First-principles data

Formula  Symmetry  System  Method  Remark  Result  lab value
SnTe3  P4/mmm  -  LDA  doubtful  N(E) within ~0.2 eV of E$_{F}$ 0.503 states/eV per atom; average band velocity magnitude at E$_{F}$ 9.528 10⁵ m/s  -
TiCo$_{3}$Al$_{2}$ intermetallic  P4/mmm, tetragonal  -  PBEsol  -  magnetic moment 0.07 μ_B/atom  -
Ca4AuZn  P4/mmm  -  r²SCAN  -  formation enthalpy -0.38 eV atom⁻¹  -
Ca$_{3}$Mg intermetallic  P6$_{3}$/mmc, hexagonal  -  HSE06  doubtful: it includes the strain energy of another functional's geometry  formation enthalpy 0.01 eV atom⁻¹  -
Z phase (NbCrN)  -  -  MACE-MPA-0 (machine-learned potential)  -  atomic volume 11.3 Å3/atom  volume = 11.36 Å³/atom (diffraction)
CdI2-type hafnium diselenide  -  -  HSE06+D3(BJ)  -  computed direct band gap 2.025 eV  smallest direct gap = 2.02 eV (1T, reflectivity)
lithium gallium oxide  I-42d, tetragonal  -  PBEsol  -  atomic volume 10.8 Å3/atom  LiGaO2 (Pna21): volume = 10.75 Å³/atom (diffraction)
molybdenum trisulphide  P6$_{3}$, hexagonal  -  HSE06  -  computed energy band gap 0.88 eV  -
barium magnesium oxide BaMgO$_{2}$  P4/nmm, tetragonal  -  DD-PBE0  -  computed energy band gap 5.13 eV  -
Ag$_{5}$Cu intermetallic  P4/mmm, tetragonal  -  PBEsol  without LO-TO splitting  highest optical phonon frequency at Γ 202 1/cm  -
Nb$_{4}$Al$_{3}$ intermetallic  P6/mmm, hexagonal  -  TM  -  computed energy band gap 0.00 eV  -
delta-AuSn  P6$_{3}$/mmc, hexagonal  -2.4% (0001) biaxial strain  r²SCAN  -  a-axis lattice constant 4.254 Å; c-axis length 5.700 Å; density ρ 11.74 g/cm³; nearest-neighbor distance averaged over all atoms 2.839 Å; d$_{min}$(Au–first shell) 2.839 Å; longest Au bond length in the first coordination shell 2.850 Å  unstrained AuSn (δ, NiAs type, P63/mmc): density = 11.74 g/cm³; unstrained AuSn (δ, P63/mmc): a = 4.323, c = 5.517 Å